Simulation summary

According to r²SCAN+D3(BJ), a 2D form of In2SeS (bilayer, parallel stacking, S over Se) has an a-axis length of 3.936 Å, a ⟨dNN⟩ of 2.583 Å, a thickness excluding van der Waals radii of 14.29 Å and an interlayer separation d (center to center) of 9.050 Å. At the r2SCAN meta-GGA level, TaNb3Ni4 in I4mm shows an a-axis length of 4.458 Å, a c-axis length of 11.56 Å, a mass density of 10.04 g/cm3, a ⟨dNN⟩ of 2.574 Å and a mean separation ⟨d⟩ between nickel and its 9 closest neighbors of 2.592 Å. At the r2SCAN meta-GGA level, bismuth niobate in Cmc21 shows an a-axis length of 3.916 Å, a length of lattice vector b of 15.09 Å, a c-axis length of 5.635 Å, a mass density of 7.297 g/cm3, a ⟨dNN⟩ of 2.013 Å and a mean separation ⟨d⟩ between bismuth and its 7 closest neighbors of 2.464 Å. In the lab, BiNbO4 (phase not stated) shows a density of 7.297 g/cm³ (from XRD lattice parameters). At the HSE06 hybrid DFT level, Mg3ZnS4 in P-43m shows an a-axis length of 5.599 Å, a mass density of 2.521 g/cm3, a ⟨dNN⟩ of 2.399 Å and a mean separation ⟨d⟩ between sulfur and its 4 closest neighbors of 2.425 Å. According to r2SCAN meta-GGA, ZrNiAuSi2 in I-4m2 has an a-axis length of 3.850 Å, a c-axis length of 10.30 Å, a mass density of 8.766 g/cm3, a ⟨dNN⟩ of 2.461 Å and a mean separation ⟨d⟩ between zirconium and its 16 closest neighbors of 3.083 Å. At the r2SCAN meta-GGA level, PdAg2Se in Cmcm shows an a-axis length of 8.158 Å, a length of lattice vector b of 6.233 Å, a c-axis length of 5.839 Å, a mass density of 8.974 g/cm3, a ⟨dNN⟩ of 2.552 Å and a mean separation ⟨d⟩ between silver and its 13 closest neighbors of 3.085 Å. At the r2SCAN meta-GGA level, CoSeS in Pmn21 shows an a-axis length of 3.565 Å, a length of lattice vector b of 4.690 Å, a c-axis length of 5.687 Å, a mass density of 5.936 g/cm3, a ⟨dNN⟩ of 2.305 Å and a mean separation ⟨d⟩ between selenium and its 4 closest neighbors of 2.384 Å. According to r²SCAN+rVV10, a 2D form of SnZnS2 (2L, θ = 180°, S-over-hollow registry) has an a-axis length of 3.792 Å, a ⟨dNN⟩ of 2.431 Å, a thickness excluding van der Waals radii of 12.31 Å and an interlayer separation d (center to center) of 7.741 Å. According to GGA-PBEsol, manganese in P6/mmm has an a-axis length of 3.851 Å, a c-axis length of 2.426 Å, a mass density of 8.786 g/cm3, a ⟨dNN⟩ of 2.291 Å and a mean separation ⟨d⟩ between manganese and its 11 closest neighbors of 2.457 Å. Measurements on Mn (body-centred cubic) find a density of 7.43 g/cm³. At the r2SCAN meta-GGA level, Zr2GaC in R3m shows an a-axis length of 3.317 Å, a c-axis length of 21.46 Å, a mass density of 6.436 g/cm3, a ⟨dNN⟩ of 2.468 Å and a mean separation ⟨d⟩ between zirconium and its 3 closest neighbors of 2.296 Å. At the r²SCAN+rVV10 level, a sheet of Mn2Ga2Se5 (remark: not the ground state) shows an a-axis length of 3.863 Å, a ⟨dNN⟩ of 2.471 Å and a thickness excluding van der Waals radii of 12.77 Å. According to r2SCAN meta-GGA, niobium arsenide in I41md has an a-axis length of 3.458 Å, a c-axis length of 11.77 Å, a mass density of 7.923 g/cm3, a ⟨dNN⟩ of 2.624 Å and a mean separation ⟨d⟩ between niobium and its 6 closest neighbors of 2.628 Å. In experiments on it, a = 3.45, c = 11.671 Å (single crystal, 295 K, single-crystal X-ray diffraction) and the density is 7.93 g/cm³ (tetragonal). At the r2SCAN meta-GGA level, MoFeIr2 in P4/mmm shows an a-axis length of 3.780 Å, a c-axis length of 3.774 Å, a mass density of 16.51 g/cm3, a ⟨dNN⟩ of 2.671 Å and a mean separation ⟨d⟩ between iron and its 12 closest neighbors of 2.672 Å. According to r2SCAN meta-GGA, W2B3 in Cmcm has an a-axis length of 3.217 Å, a length of lattice vector b of 19.01 Å, a c-axis length of 3.067 Å, a mass density of 14.17 g/cm3, a ⟨dNN⟩ of 2.008 Å and a mean separation ⟨d⟩ between boron and its 2 closest neighbors of 1.808 Å. According to GGA-PBEsol, Heusler MnFe2Si has an a-axis length of 5.522 Å, a mass density of 7.683 g/cm3, a ⟨dNN⟩ of 2.391 Å and a mean separation ⟨d⟩ between silicon and its 8 closest neighbors of 2.391 Å. Measurements on it find a = 5.671 Å (experiment). At the r2SCAN meta-GGA level, MoSi2-type Au2Al in I4/mmm shows an a-axis length of 3.344 Å, a c-axis length of 8.792 Å, a mass density of 14.22 g/cm3, a ⟨dNN⟩ of 2.735 Å and a mean separation ⟨d⟩ between gold and its 14 closest neighbors of 2.973 Å.